First-principles data

According to DFT-LDA, YPt2PbP (P4/nmm) (remark: doubtful: it includes the strain energy of another functional's geometry) has a heat of formation of -0.63 eV per atom.
At the GGA-PBEsol level, ordered Mg0.5Zn0.5Se (P3m1, trigonal) (uniaxial strain ∥ [0001]: +2.25%) shows an ε(0) of 8.9.
According to GGA-PBE, MgCdSiGeO6 (R3) (+0.75% biaxial strain in the (0001) plane) (remark: doubtful) has a directionally averaged hole effective mass (harmonic mean) of 2.645 m_0.
According to GGA-PBEsol, CeZrNi4 intermetallic (F-43m, cubic) (biaxial ε_∥ = -2%, (001) plane) has an average volume per atom of 13.9 Å^3/atom.
According to GGA-PBEsol, Fe5Co4Pd intermetallic (P4/m, tetragonal) (uniaxial ε_[110] = -2.4%, ε_⊥ = 0) has a D(E) averaged from about 0.2 eV below to about 0.2 eV above E_F of 0.923 states/eV per atom, a near-E_F spin polarization of -68.97 %, a maximum spin magnetic moment on a single atom of 2.710 μ_B, a ΔE vs. the undeformed cell of 5.996 meV per atom and a σ (uniaxial, tension positive) of -6.943 GPa.
According to GGA-PBE, LaCoZn (Pnma) has a heat of formation of -0.20 eV per atom.
According to GGA-PBE, ordered Sn0.2Ge0.4Si0.4 (R3m, rhombohedral) (biaxial ε_∥ = -2.4%, (0001) plane) has an average volume per atom of 23.7 Å^3/atom.
According to GGA-PBEsol, lithium osmium oxide (LiOsO3) (R-3c, rhombohedral) (biaxial ε_∥ = +1.5%, (0001) plane) has a D(E) averaged from about 0.2 eV below to about 0.2 eV above E_F of 0.534 states/eV per atom, a ΔE vs. the undeformed cell of 3.872 meV per atom and a half-trace of the in-plane stress tensor (compression negative) of 4.359 GPa.
According to GGA-PBEsol, NiS (Fm-3m) has a Debye characteristic temperature from elastic data of 434.2 K, an elastic stiffness constant C11 of 224.2 GPa, an elastic stiffness constant C12 of 104.9 GPa, an elastic stiffness constant C13 of 136.2 GPa, an elastic stiffness constant C33 of 203.5 GPa and an elastic stiffness constant C44 of 86.76 GPa. Experimentally, NiS (phase not stated) has a Debye temperature of 287 K (calorimetric, from heat capacity near 40 K, apparently counted per formula unit rather than per atom).
According to CHGNet 0.3.0+D3(BJ) (machine-learned potential), scandium indium aluminum nitride (Sc3In2AlN6) (P3m1, trigonal) (biaxial ε_∥ = -0.75%, (0001) plane) has a ΔE vs. the undeformed cell of 1.289 meV per atom and a half-trace of the in-plane stress tensor (compression negative) of -2.486 GPa.
At the vdW-DF-C09 level, IrRhNiAl3 intermetallic (P3m1, trigonal) shows a heat of formation of -0.83 eV per atom.
At the GGA-PBEsol level, dhcp Al (P6_3/mmc, hexagonal) (initialized in the P63/mmc phase) shows a bulk modulus B of 82 GPa. Experimentally, Al (Fm-3m) has a bulk modulus of 70 GPa.
According to r2SCAN+rVV10, 2H-WTe2 (P6_3/mmc, hexagonal) has an average volume per atom of 25.7 Å^3/atom.
According to DFT-LDA, 3R-MoSe2 (R3m) (+1.5% biaxial strain in the (0001) plane, other dimensions held) has a directionally averaged hole effective mass (harmonic mean) of 0.836 m_0, a ΔE vs. the undeformed cell of 6.123 meV per atom and a half-trace of the in-plane stress tensor (compression negative) of 3.442 GPa. In the lab, MoSe2 (phase not stated) shows a hole mass of 0.75 m_e (monolayer, spin-resolved, heavier of two spin-split valence bands).
According to PBE+D3(BJ), Bi2TeI (R-3m, rhombohedral) (+1.5% biaxial strain parallel to (0001), zero out-of-plane strain) has a ΔE vs. the undeformed cell of 3.516 meV per atom and a half-trace of the in-plane stress tensor (compression negative) of 0.995 GPa.
At the GGA-PBE level, AgAl (P-6m2) (+2.4% uniaxial strain along [0001]) (remark: without LO-TO splitting) shows an ω_max(Γ) of 233 cm^-1.
According to PET-MAD-S 1.6 (machine-learned potential), CaGeCS (Pmm2) has a heat of formation of -0.19 eV per atom.
At the GGA-PBEsol level, a 2D form of Sb2SeTe2 (under an in-plane biaxial strain of -0.8%) shows a ⟨d_NN⟩ of 2.929 angstrom, a geometric thickness (center to center of the outermost atoms) of 7.284 angstrom, a shortest center-to-vertex distance in the Te coordination polyhedron of 2.964 angstrom and a largest Te–ligand distance in the first coordination shell of 3.125 angstrom.
According to SevenNet-l3i5 (machine-learned potential), sodium silver sulfide (Na3AgS2) (Ibam, orthorhombic) (biaxial ε_∥ = -0.5%, (001) plane) has a ΔE vs. the undeformed cell of 0.169 meV per atom and a half-trace of the in-plane stress tensor (compression negative) of -0.229 GPa.
At the MACE-MPA-0 (machine-learned potential) level, MgZn4O5 (P3m1) (+0.5% biaxial strain in the (0001) plane) shows a ΔE vs. the undeformed cell of 0.404 meV per atom and a half-trace of the in-plane stress tensor (compression negative) of 1.039 GPa.
According to BLYP, ruthenium platinum palladium silicide (RuPtPd2Si4) (Pm, monoclinic) has a heat of formation of -0.43 eV per atom.
At the HSE level, iron sulfide (FeS) (I-4m2, tetragonal) shows a maximum spin magnetic moment on a single atom of 3.153 μ_B. When FeS (hexagonal) is measured, the ordered moment is 4 μB (for Fe, neutron diffraction).
According to r²SCAN, silver indium tantalum oxide (Ag2InTaO5) (P4mm, tetragonal) (at a pressure of 5 GPa) (remark: doubtful: the gap is so narrow that the bands may be crossed or inverted) has a computed band gap of 0.07 eV.
According to revPBE, tantalum zirconium silicide (TaZrSi2) (R-3m, rhombohedral) has a DOS at the Fermi level of 0.605 states/eV per atom and a Fermi velocity averaged over the Fermi surface of 5.124 10⁵ m/s.
According to HSE, sodium manganese oxide (Na5MnO5) (C2/c, monoclinic) (NSP calculation) has a computed band gap of 1.64 eV.
According to GGA-PBE, RhCo3 intermetallic (Pm-3m, cubic) has a heat of formation of 0.05 eV per atom.
At the DFT-LDA level, rock-salt InN shows a Voigt-Reuss-Hill Poisson ratio ν_VRH of 0.260, a polycrystalline longitudinal sound velocity of 6.243 km s⁻¹, a polycrystalline transverse sound velocity of 3.555 km s⁻¹ and a Debye characteristic temperature from elastic data of 511.6 K. In the lab, InN (P63mc) shows a Debye temperature of 660 K (298 K).
At the MACE-MPA-0 (machine-learned potential) level, CaMoO2S (P4/mmm, tetragonal) shows a lowest optical phonon frequency at Γ (imaginary shown as negative) of -219.5 cm^-1.
According to MACE-MPA-0+D3(BJ) (machine-learned potential), K2SeBr6 (Fm-3m) has an average volume per atom of 32.2 Å^3/atom. Experimentally, K2SeBr6 (Fm-3m) has a volume of 30.91 Å³/atom (diffraction).
According to AM05, WZ GaAs (uniaxial strain ∥ [0001]: +2.4%) has a lowest optical phonon frequency at Γ (imaginary shown as negative) of 58.78 cm^-1.
According to PBE+D3(BJ), tungsten molybdenum rhenium sulfide (WMo2ReS8) (Imm2, orthorhombic) (biaxial ε_∥ = +0.8%, (010) plane) has a D(E) averaged from about 0.4 eV below to about 0.4 eV above E_F of 0.247 states/eV per atom, a ΔE vs. the undeformed cell of 1.433 meV per atom and a half-trace of the in-plane stress tensor (compression negative) of 1.778 GPa.
At the GGA-PBE level, ScGaAl2O6 (R3) shows a theoretical density of 4.452 g/cm³, a ⟨d_NN⟩ of 1.928 angstrom, an a-axis length of 5.032 angstrom, a c-axis length of 13.50 angstrom and an average distance from the Sc site to its 6 nearest neighbors of 2.120 angstrom.